Formula	Symmetry	Theory	Result	expt.
tetragonal Na2PbZnO4	I-4, #82	HSE06	calculated direct band gap 2.04 eV	-
orthorhombic beryllium aluminum oxide	Pnma, #62	HSE06	calculated direct band gap 8.34 eV	band gap = 9.0 eV (approximate value)
tetragonal PbCuTaS4	I-4, #82	HSE06	calculated direct band gap 2.17 eV	-
orthorhombic niobium oxide trifluoride	Imm2, #44	HSE06	calculated direct band gap 5.67 eV	-
monoclinic Be7Te5Se2	P21, #4	HSE06	calculated direct band gap 3.27 eV; theoretical density 4.92 g/cc; energy relative to competing phases 23 meV/atom	-
TlGeIO6	P312	HSE06	calculated direct band gap 3.23 eV	-
rhombohedral Cs2Ba2Mg3(CO3)6	R-3, #148	HSE06+D3	calculated direct band gap 5.51 eV; theoretical density 3.93 g/cc; energy relative to competing phases 25 meV/atom	-
tetragonal TlSn2I5	I4/mcm, #140	r2SCAN+rVV10	calculated direct band gap 1.65 eV	-
rhombohedral CaNiF6	R-3, #148	r²SCAN	calculated direct band gap 2.40 eV	-
rhombohedral GaAlO3	R-3, #148	HSE06	calculated direct band gap 6.18 eV	GaAlO3 (alloy, R-3c): band gap = 6.45 eV (film, XPS energy-loss onset)
tetragonal Zn2TeSe	P-4m2, #115	HSE06+D3	calculated direct band gap 2.03 eV; theoretical density 5.65 g/cc; energy relative to competing phases 24 meV/atom	ZnSe0.5Te0.5 (alloy, F-43m): band gap = 2.12 eV
cubic CaRuCdH6	F-43m, #216	HSE06	calculated direct band gap 4.12 eV	-